DFT results

Crystal & Symmetry & System & Functional & Remark & Result & experimental value \\
\hline
Pb5Se4Te & R-3m, no. 166 & - & PET-MAD-S 1.6 (machine-learned potential) & without LO-TO splitting & maximum zone-center phonon frequency (no LO-TO splitting) 157 cm-1 & - \\
Y2ScInN4 & Cmmm, no. 65 & - & HSE06 hybrid DFT & - & theoretical band gap 1.92 eV & - \\
CrB4 & Immm & +1.6% uniaxial strain along [100] & MACE-MPA-0 (machine-learned potential) & - & min. optical phonon freq. at Γ (imag. as negative) 364.2 cm-1 & - \\
w-BN & P63mc & -0.5% biaxial strain in the (11-20) plane & GGA-PBEsol & - & V/N 5.8 Å3/atom & unstrained BN (F-43m): volume 5.91 Å³/atom (diffraction) \\